| Crystal | Symmetry | System | lab value | Functional | Remark | Result |
|---|---|---|---|---|---|---|
| silver chromium tin sulfide Ag2Cr2SnS6 | C2/m | C2/m ordering, 67% unlike pairs | - | DFT-r2SCAN | - | average volume per atom 22.3 Å^3/atom |
| TaNi2Al2Ge | I4/mmm | - | - | DFT-HSE06 | - | calculated bandgap 0.00 eV |
| Pd2MnGa intermetallic | Fm-3m | at p = 10 GPa | - | optB86b-vdW | - | average volume per atom 13.7 Å^3/atom |
| Y2Pt2Ga3 intermetallic | C2/m | - | - | DFT-r2SCAN | - | calculated bandgap 0.00 eV |
| Ce2SeH4 | R-3m | - | - | DFT-PBEsol | - | average volume per atom 13.5 Å^3/atom |
| cubic K2SnCl6 | Fm-3m | -2% biaxial strain in the (001) plane | - | DFT (LDA) | - | energy difference ΔE with respect to the unstrained lattice 2.263 meV/atom; mean biaxial stress (tension positive) -0.775 GPa |
| Mo10B4AsP | I422 | +1% uniaxial strain along [100] | - | DFT-r2SCAN | - | average volume per atom 12.6 Å^3/atom |
| Zn3S2Se | P63mc | at 4 GPa | - | DFT-PBEsol | - | volume change -4.781 % |
| Ca3SbBrCl2 | P4/mmm | - | - | DFT-HSE06 | - | calculated bandgap 2.58 eV |
| iron(II) telluride | Fm-3m | - | - | DFT-r2SCAN | not the ground state | magnetic moment per atom 1.78 μB/atom |
| beta-molybdenum disilicide | P6222 | uniaxially strained by -1.5% along [11-20] | unstrained MoSi2 (C11b, I4/mmm): refractive index = 4.744 (single crystal, at 619.9 nm, in the basal plane, ellipsometry) | TPSS | - | optical absorption threshold at 10 per micron 1.254 eV; reflectance at 589 nm 55.91 %; real part of the complex refractive index at 589 nm 5.234; 589 nm extinction coefficient 2.937; real part of the complex refractive index at 193 nm 2.140; 193 nm extinction coefficient 3.673 |
| barium strontium hafnium oxide Ba2SrHf3O9 | P4/mmm | at p = 4.5 GPa | - | HSE06@PBE | - | calculated direct band gap 5.667 eV |
| lithium lanthanum selenide LiLaSe2 | R-3m | - | - | DFT-HSE06 | - | average volume per atom 25.8 Å^3/atom |
| ScLaOS2 | P4/nmm | - | - | DFT-PBEsol | - | average volume per atom 19.6 Å^3/atom |
| Ga4HgAs4S | R3m | (10-10)-plane biaxial strain: -2.4% | - | DFT-PBEsol | - | average volume per atom 22.4 Å^3/atom |
| Ni3Cd intermetallic | I4/mmm | - | - | PET-OMat-S (machine-learned potential) | - | single-crystal elastic constant C44 68.92 GPa; VRH Poisson's ratio 0.357; longitudinal acoustic velocity (polycrystalline average) 4.845 km s⁻¹; transverse sound velocity v_t of the polycrystalline aggregate 2.282 km s⁻¹; Debye temperature from elastic wave velocities 326.1 K |
| CaLaGdCu6 | P63/mmc | - | - | PET-OMat-S (machine-learned potential) | - | polycrystalline shear modulus in the Voigt-Reuss-Hill approximation 19.05 GPa; Hill-averaged Young's modulus 51.92 GPa; frequency of the highest optical mode at Γ in the computed cell 217.1 1/cm; energy relative to the ordered P-6m2 structure -2.039 meV/atom; VRH Poisson's ratio 0.363; longitudinal acoustic velocity (polycrystalline average) 3.635 km s⁻¹ |
| rutile-type silicon dioxide | - | - | optical gap = 8.75 eV (single crystal, 290 K, optical absorption threshold) | DFT (LDA) | - | calculated direct band gap 5.390 eV |
| MgZn3Se4 | C2/m | - | - | DFT-r2SCAN | - | ΔH_f -0.75 eV/atom |
| platinum tantalum fluoride PtTaF6 | C2/m | (100)-plane biaxial strain: -3.6% | - | rev-vdW-DF2 | - | average volume per atom 15.0 Å^3/atom |
| Ti2Ni4SnGa intermetallic | P4/mmm | - | - | DFT-PBEsol | - | average DOS within approximately ±0.2 eV of the Fermi level 0.871 states/eV per atom; polycrystalline shear modulus in the Voigt-Reuss-Hill approximation 51.98 GPa; Hill-averaged Young's modulus 141.5 GPa; single-crystal elastic constant C11 262.8 GPa; single-crystal elastic constant C12 105.8 GPa; single-crystal elastic constant C13 146.8 GPa |
| Mn2GeSe4 | I-42m | uniaxially strained by -2.4% along [001] | - | PBEsol+DMFT | - | largest lasting magnetic moment of any d shell in the paramagnetic regime 4.704 μ_B; largest equal-time local magnetic moment of any d shell 4.737 μ_B |
| InBAs2 | P3m1 | constrained to the InBP2 lattice | - | DFT-PBEsol | - | calculated bandgap 0.00 eV |
| potassium iridium sulfide K4IrS4 | C2/m | - | - | vdW-DF-cx | not the ground state | magnetic moment per atom 0.30 μB/atom |
| La6Co2Mn | P-31m | - | - | SevenNet-0 (machine-learned potential) | - | ΔH_f 0.09 eV/atom |
| InTi4C2O | P-6m2 | - | - | HISS | - | average DOS within approximately ±0.2 eV of the Fermi level 0.260 states/eV per atom; polycrystalline shear modulus in the Voigt-Reuss-Hill approximation 139.6 GPa; Hill-averaged Young's modulus 336.6 GPa; single-crystal elastic constant C11 408.2 GPa; single-crystal elastic constant C12 85.58 GPa; single-crystal elastic constant C13 85.85 GPa |
| silver silicide Ag6Si | P4/mmm | - | - | BEEF-vdW | - | lowest optical-branch frequency at the BZ center (negative for an imaginary mode) 71.62 1/cm |
| calcium phosphide Ca5P8 | C2/m | (001)-plane biaxial strain: -1% | - | DFT-HSE06 | - | average volume per atom 22.2 Å^3/atom |
| ZrHf3S7Se | P3m1 | - | - | PET-OMat-S+D3(BJ) (machine-learned potential) | - | polycrystalline shear modulus in the Voigt-Reuss-Hill approximation 28.52 GPa; Hill-averaged Young's modulus 69.60 GPa; single-crystal elastic constant C11 132.9 GPa; single-crystal elastic constant C12 28.77 GPa; single-crystal elastic constant C13 10.67 GPa; single-crystal elastic constant C33 51.47 GPa |
| stannite-type SnCdCu2Te4 | - | - | - | MACE-MPA-0 (machine-learned potential) | - | average volume per atom 31.2 Å^3/atom |
| Ti3S4Te2 | P-3m1 | - | - | optB88-vdW | doubtful: it includes the strain energy of another functional's geometry | ΔH_f -1.39 eV/atom |
| titanium germanide Ti2Ge | I4/mcm | - | - | HSE12 | - | compression modulus 152 GPa |